Calculated properties

Q: What does PBEsol give for tetragonal Al2PAs (P-4m2, #115)?
A: The volume is 21.7 Å³ per atom.

Q: What does PBEsol give for BaBi2Pb (P4/mmm)?
A: The volume is 32.3 Å³ per atom.

Task: estimate the revPBE result for hcp Ni.
Answer: volume 11.0 Å³ per atom
Measurements on Ni (Fm-3m) find a volume of 10.94 Å³/atom (293 K, diffraction).

Q: What does PET-MAD-S 1.6 (machine-learned potential) give for monoclinic Hg4Se3Te (Cm, #8)?
A: The volume is 31.2 Å³ per atom.

Q: What does MACE-MPA-0 (machine-learned potential) give for tetragonal SrPbTiSnO6 (P4_2/mmc, #131)?
A: The volume is 13.1 Å³ per atom.

Q: What does PBE give for β-BiF3 (biaxially strained by -1.5% in the (001) plane)?
A: The volume is 14.8 Å³ per atom.
Experimentally, unstrained BiF3 (Fm-3m) has a volume of 12.10 Å³/atom (295 K, diffraction).

Task: estimate the LDA result for hexagonal SiSn (P6_3mc, #186).
Answer: volume 26.7 Å³ per atom

Q: What does LDA give for cubic Li3Cd (Fm-3m, #225) (uniaxial strain ε = +0.75% along [111])?
A: The volume is 16.4 Å³ per atom.

Q: What does PBE+D3(BJ) give for orthorhombic AuAlSe2 (Pmn2_1, #31) (uniaxial strain ε = -2.4% along [100])?
A: The volume is 23.3 Å³ per atom.

Q: What does MACE-MPA-0 (machine-learned potential) give for Zr2PbO3 (P-6m2) (remark: doubtful: it relaxed to a cell whose proportions differ from the given one's by over 8%)?
A: The volume is 17.2 Å³ per atom.

Q: What does PBEsol give for In8PAs7 (I-42m)?
A: The volume is 27.9 Å³ per atom.

Task: estimate the PBE result for tetragonal KGdIr2S6 (P4/mmm, #123) (at 2 GPa).
Answer: volume 20.1 Å³ per atom

Q: What does LDA give for In2GaTe2Se (Immm)?
A: The volume is 25.7 Å³ per atom.

Task: estimate the PBEsol result for cubic NaSr2O6Br (Fm-3m, #225).
Answer: volume 12.4 Å³ per atom

Task: estimate the PBE result for hexagonal Cr3Ga3Al6Si (P6_3/mmc, #194).
Answer: volume 14.8 Å³ per atom

Task: estimate the rev-vdW-DF2 result for monoclinic PbCdSe2 (Cm, #8).
Answer: volume 26.7 Å³ per atom

Task: estimate the SCAN result for β-HgS.
Answer: volume 25.7 Å³ per atom
In experiments on it, the volume is 25.05 Å³/atom (diffraction).

Q: What does MACE-MPA-0 (machine-learned potential) give for Bi2RuAlO6 (C2/m)?
A: The volume is 12.2 Å³ per atom.

Q: What does r2SCAN+D3(BJ) give for CdSnO2 (P4mm)?
A: The volume is 16.6 Å³ per atom.

Q: What does PBEsol give for Zn2SeTe (P3m1) (at 8 GPa)?
A: The volume is 22.5 Å³ per atom.

Q: What does MACE-MPA-0 (machine-learned potential) give for rhombohedral SiC4 (R3m, #160) (biaxially strained by -1% in the (0001) plane)?
A: The volume is 7.4 Å³ per atom.

Q: What does PET-OMAD-S (machine-learned potential) give for monoclinic Al4Te2SeS (Cm, #8)?
A: The volume is 23.9 Å³ per atom.

Q: What does PBEsol give for orthorhombic LiGaAsCl (I2_12_12_1, #24) (biaxially strained by -2% in the (010) plane)?
A: The volume is 21.6 Å³ per atom.

Task: estimate the WC result for monoclinic ScInN2 (C2/m, #12).
Answer: volume 12.1 Å³ per atom